Computed values

| Compound | Space group | Case | Method | Remark | Result | expt. |
|---|---|---|---|---|---|---|
| tetragonal Sr₄SnP | P4/mmm, tetragonal | (101) facet, 13.1 Å film | r²SCAN+D3(BJ)-ATM+SOC | - | calculated electronic band gap 0.0 eV | - |
| monoclinic Ag₄Zn | C2/m, monoclinic | (110) facet, 10.2 Å film | AM05 | - | density of states within about 0.2 eV of the Fermi energy 0.311 states/eV per atom | - |
| orthorhombic Ca₂Fe₂P₂CN | Imma, orthorhombic | - | PET-OMat-S (machine-learned potential) | - | transverse sound velocity v_t of the polycrystalline aggregate 4.108 km/s; Debye temperature from elastic constants 563.7 K | - |
| HfZr4NbN6 | P3m1 | H substituting for N (site 6 of 6), 1 in 18 | DFT (PBEsol) | - | density of states within about 0.4 eV of the Fermi energy 0.323 states/eV per atom | - |
| orthorhombic ZrSnS₄ | Pmn2₁, orthorhombic | - | hybrid DFT (HSE06) | - | CBM effective mass 0.47 m_0 | - |
| Ti2Zn5Si | Pbam | (100) surface, 13.7 Å film | DFT (PBEsol) | - | surface energy σ 2.1 J/m^2 | - |
| CaLaZnIn | F-43m | (110) surface, 5.3 Å film | hybrid DFT (HSE06) | - | WF 3.0 eV | - |
| rhombohedral K₄CoP₂ | R-3m, rhombohedral | - | N12 | - | density of states within about 0.4 eV of the Fermi energy 0.781 states/eV per atom; degree of spin polarisation around E_F -11.17 %; maximum site-projected spin moment 1.370 μB | - |
| GdH2O2Cl | P21/m | La substituting for Gd, 1 in 4 | DFT (r2SCAN) | - | total spin moment m_s of the cell 21 μB; maximum site-projected spin moment 6.761 μB | - |
| trigonal MgTlO₆I | P312, trigonal | (11-20) facet, 10.4 Å film | DFT (PBEsol) | - | IP 7.4 eV | - |
| MgTi2Pd4Zn | R-3m | neutral Pd-on-Mg antisite, 32-atom cell, from the pure elements | DFT (r2SCAN) | - | E_f 0.3 eV | - |
| orthorhombic Y₂PdCuAl₄ | Amm2, orthorhombic | (010) facet, 10.6 Å film | DFT (r2SCAN) | - | WF 4.0 eV | - |
| tetragonal BaScAs | P4/nmm, tetragonal | - | optB88-vdW | doubtful: it includes the strain energy of another functional's geometry | enthalpy of formation -1.0 eV per atom | - |
| tetragonal Ta₃NbRu₄ | P4/mmm, tetragonal | - | r²SCAN+SOC | - | density of states within about 0.4 eV of the Fermi energy 0.770 states/eV per atom | - |
| monoclinic MgPt₂Si₂ | C2/m, monoclinic | (010) facet, 10.3 Å film | HISS | - | WF 4.3 eV | - |
| trigonal HgZn₃Se₄ | P3m1, trigonal | - | hybrid DFT (HSE06) | - | calculated largest gap near E_F 1.199 eV; calculated occupied-unoccupied gap 1.199 eV | - |
| orthorhombic Ni₃Cu₅ | Cmmm, orthorhombic | - | DFT (PBEsol) | - | V/N 11 Å^3/atom | - |
| orthorhombic Sc₂S₂Se | Immm, orthorhombic | - | GAM | - | CBM effective mass 0.53 m_0 | - |
| monoclinic RbGeF₂Cl | P2₁/m, monoclinic | (010) facet, 15.0 Å film | HISS | - | conduction band minimum below the vacuum level 1.8 eV | - |
| HfTaSe | P4/nmm | - | DFT (LDA) | - | calculated electronic band gap 0.0 eV | - |
| trigonal PdF₃ | P321, trigonal | (10-10) facet, 10.9 Å film | DFT (LDA) | doubtful: it includes the strain energy of another functional's geometry | surface energy σ 0.4 J/m^2 | - |
| tetragonal WRhPt | I4mm, tetragonal | (110) facet, 5.8 Å film | DFT (PBEsol) | - | WF 5.1 eV | - |
| Ga4PAs3 | P-4m2 | neutral P-on-As antisite (site 2 of 2), 32-atom cell | hybrid DFT (HSE06) | - | calculated largest gap near E_F 1.704 eV; calculated occupied-unoccupied gap 1.704 eV | Ga4PAs3 (alloy, F-43m): band gap = 1.72 eV (film, photoluminescence) |
| monoclinic Sr₃Si₂As₄ | C2/c, monoclinic | (001) facet, 6.2 Å film | PET-OMat-S+D3(BJ) (machine-learned potential) | - | surface energy σ 0.6 J/m^2 | - |